{"compound": "Y2P", "space_group": "P4/nmm, #129", "method": "PET-MAD-S 1.6 (machine-learned potential)", "atomic volume [Å³/atom]": 23.7}
{"compound": "ordered LaAs0.8Sb0.2", "space_group": "R-3m, #166", "method": "SevenNet-l3i5 (machine-learned potential)", "C44 [GPa]": 43.49, "Poisson's ratio (Voigt–Reuss–Hill average)": 0.292, "longitudinal wave speed cL in a polycrystal [km s⁻¹]": 4.113, "transverse sound velocity vt of the polycrystalline aggregate [km s⁻¹]": 2.229, "Debye temperature from elastic wave velocities [K]": 236.4}
{"compound": "sulfur", "space_group": "R-3, #148", "system": "at p = 1.5 GPa", "method": "EV93", "directionally averaged hole effective mass (harmonic mean) [m₀]": 2.723}
{"compound": "CrRu5", "space_group": "Cmmm", "method": "MACE-MPA-0 (machine-learned potential)", "bulk modulus K [GPa]": 292}
{"compound": "ZrPd4Au4", "space_group": "I4/mmm, #139", "method": "EAM (force field)", "bulk modulus K [GPa]": 151}
{"compound": "ordered HgS0.25Te0.75", "space_group": "P-43m, #215", "system": "biaxially strained by +1.5% in the (001) plane", "method": "GAM", "strain energy per atom [meV atom⁻¹]": 1.286, "⟨σ∥⟩ (tension positive) [GPa]": 0.444}
{"compound": "WIrCu4", "space_group": "F-43m", "method": "r2SCAN", "atomic volume [Å³/atom]": 12.3}
{"compound": "ordered Mg0.375Cd0.25Zn0.375O", "space_group": "Cm, #8", "system": "at p = 12 GPa", "method": "PET-OMat-S (machine-learned potential)", "atomic volume [Å³/atom]": 12.3}
{"compound": "Nb6CuAsP", "space_group": "P-6, #174", "system": "biaxially strained by -1.2% in the (0001) plane", "method": "PBEsol", "atomic volume [Å³/atom]": 15.9}
{"compound": "Cd2Si", "space_group": "Fm-3m, #225", "method": "HSE06", "atomic volume [Å³/atom]": 22.2}
{"compound": "Cu4Si", "space_group": "I4/m, #87", "system": "+1% strain along the [110] axis, no transverse cell relaxation", "method": "HSE06", "N(E) within ~0.2 eV of EF [states/eV per atom]": 0.179}
{"compound": "CaGe2S3", "space_group": "I4/mmm", "system": "on the lattice of CaSn2S3", "method": "r2SCAN", "conduction-band effective mass [m₀]": 0.21}
{"compound": "ordered Mg0.25Cd0.25Zn0.5Te", "space_group": "Amm2, #38", "method": "PBEsol", "atomic volume [Å³/atom]": 30.8}
{"compound": "rocksalt zinc sulfide", "space_group": "Fm-3m, #225", "experiment": "bulk modulus 85 GPa (high-pressure phase, extrapolated to zero pressure, diamond-anvil powder XRD)", "method": "MACE-MPA-0 (machine-learned potential)", "bulk modulus K [GPa]": 84}
{"compound": "MgZn2O3", "space_group": "P3m1, #156", "experiment": "MgZn2O3 (alloy, P63mc): band gap 3.99 eV (film, optical transmission)", "method": "HSE06", "calculated smallest direct gap [eV]": 2.808}
{"compound": "Rh3Ni3Cu", "space_group": "Cm", "method": "SevenNet-l3i5 (machine-learned potential)", "atomic volume [Å³/atom]": 12.6}
{"compound": "antimony trisulfide", "space_group": "P21/m, #11", "experiment": "Sb2S3 (Pnma): volume 24.37 Å³/atom (diffraction)", "method": "rev-vdW-DF2", "atomic volume [Å³/atom]": 24.9}
{"compound": "indium(I) selenide", "space_group": "P63/mmc, #194", "method": "PET-OMat-S (machine-learned potential)", "atomic volume [Å³/atom]": 30.2}
{"compound": "CoPd7", "space_group": "Fm-3m, #225", "method": "SevenNet-0 (machine-learned potential)", "bulk modulus K [GPa]": 168}
{"compound": "B2 IrAl", "space_group": "Pm-3m", "system": "-0.75% uniaxial strain along [001]", "method": "PBEsol", "remark": "doubtful: the average over energy may be far from the value at the Fermi level itself, and can even change the other way", "N(E) within ~0.2 eV of EF [states/eV per atom]": 0.332}
{"compound": "C12H12N2Po2", "space_group": "P-1", "method": "r²SCAN+D3(BJ)", "remark": "doubtful: the cell isn't fully relaxed", "atomic volume [Å³/atom]": 11.6}
{"compound": "BaLaPt", "space_group": "P4/nmm", "method": "PBEsol", "remark": "doubtful", "c-axis lattice parameter [Å]": 7.151}
{"compound": "RbGeTe2", "space_group": "I4/mcm, #140", "method": "PET-OMat-S (machine-learned potential)", "atomic volume [Å³/atom]": 36.5}
{"compound": "C20H10N4Se2", "space_group": "P-1, #2", "method": "rVV10", "N(E) within ~0.4 eV of EF [states/eV per atom]": 0.065}